HSE06+D3 run on C12H8N2O4 in P-1 finished: conduction-band effective mass = 0.95 m₀
DFT-PBEsol run on Li4 S6 Si1 Sn1 in P1 finished: median of the energy distribution of optical transitions = 6.231 eV
optB88-vdW run on Ba2 Br1 I3 in P-3m1 finished: conduction-band effective mass = 0.36 m₀
rev-vdW-DF2 run on Ge1 Si1 Ti2 in Pmmm finished: calculated E_gap = 0.0 eV
DFT-HSE06 run on SrMgSSe in R3m finished: atomic volume = 24 A^3/atom
DFT-r2SCAN run on gamma-Si3N4 in Fd-3m, +3% biaxial strain in the (111) plane finished: median of the energy distribution of optical transitions = 10.45 eV, strain-induced change in total energy = 36.66 meV/atom, half-trace of the in-plane stress tensor (compression negative) = 22.76 GPa
MS2 run on Fe8Al3 in R-3m, no spin (remark: doubtful: it includes the strain energy of another functional's geometry) finished: energy relative to the ferromagnetically initialized state = 417.7 meV per Fe atom
DFT (LDA) run on C18H12F4 in P-1 (remark: doubtful) finished: orientationally averaged effective hole mass (harmonic average) = 0.577 m₀
PBEsol+DMFT run on Cr-Rh-Pd compound CrRhPd6 in P4/mmm, -3% biaxial strain in the (110) plane, other dimensions held finished: long-time d-shell moment in the paramagnet (maximum over sites) = 3.856 Bohr magnetons, maximum short-time (τ = 0) d-shell moment = 4.033 Bohr magnetons
MN12-L run on Y2Ru3Cu in R-3m finished: density of states within about 0.2 eV of the Fermi energy = 0.900 states/eV per atom
r2SCAN+D3(BJ) run on CH6N3O4Re in P-1, at 6 GPa finished: length of lattice vector a = 4.480 Å, b = 7.291 Å, cell parameter along the c axis = 8.197 Å, crystal density = 4.113 g/cc, average nearest-neighbor distance = 1.272 Å, d_min(O–first shell) = 1.732 Å; vs measured: CH6N3O4Re (P-1): a = 4.966, b = 7.719, c = 8.442 Å (single crystal, 100 K, single-crystal diffraction, on the paper's own axes)
MACE-MPA-0 (machine-learned potential) run on Mn4FePtCo4 in P4mm finished: E_f = 0.0 eV per atom
MACE-MPA-0 (machine-learned potential) run on AgMnI4 in C2 (remark: not the ground state) finished: shear modulus (VRH average) = 3.06 GPa, aggregate Young's modulus Y (VRH) = 7.92 GPa, maximum phonon frequency at Γ (simulation cell) = 203.3 cm⁻¹, ν_VRH = 0.295, polycrystalline longitudinal elastic wave velocity v_l = 1.538 km s⁻¹, shear sound speed (polycrystalline) = 0.829 km s⁻¹
DFT-PBEsol run on Mn-Sn compound MnSn2 in P4/mmm (remark: not the ground state) finished: E_f = 0.2 eV per atom; vs measured: MnSn2 (tetragonal, I4/mcm): formation enthalpy -27.4 kJ/mol (298 K)
DFT-r2SCAN run on Ca4CuO5 in I4/m finished: E_f = -2.7 eV per atom
optB88-vdW run on Ba1 Ni1 O6 Sr1 V1 in F-43m finished: magnetization M = 0.1 μB/atom
DFT-r2SCAN run on Co1 Ir3 Ni2 Y6 Zn3 in Imm2, -0.75% uniaxial strain along [001] finished: longest center-to-vertex distance in the Y coordination polyhedron = 3.568 Å
TM run on CsIBr6 in P-1, started as P-1 finished: atomic volume = 37 A^3/atom
DFT-PBEsol run on Sc3Fe2Au in P4/mmm finished: crystal density = 7.754 g/cc, average nearest-neighbor distance = 2.684 Å, length of lattice vector a = 3.149 Å, cell parameter along the c axis = 9.579 Å, mean distance between the Sc site and its first-shell neighbors = 2.851 Å
HISS run on Ca1 Ir1 Pt1 Sn4 Sr1 in Amm2 finished: density of states within about 0.2 eV of the Fermi energy = 0.284 states/eV per atom
WC run on Fe2CoGe in F-43m, +2% uniaxial strain along [001] finished: density of states within about 0.2 eV of the Fermi energy = 0.466 states/eV per atom, average Fermi velocity = 3.810 10⁵ m/s, DOS spin polarization near E_F = 32.87 %, maximum local spin moment = 2.600 Bohr magnetons
DFT-r2SCAN run on Bi1 La6 Sb1 Se6 in Cm finished: orientationally averaged effective hole mass (harmonic average) = 0.441 m₀
DFT-PBEsol run on palladium iridium nickel germanide PdIrNi2Ge2 in P-6m2 finished: density of states within about 0.2 eV of the Fermi energy = 0.616 states/eV per atom
DFT-PBEsol run on Pd-Ni-In compound Pd2NiIn in P4/mmm finished: polycrystalline longitudinal elastic wave velocity v_l = 4.772 km s⁻¹, shear sound speed (polycrystalline) = 2.296 km s⁻¹, θ_D from the mean sound velocity = 313.8 K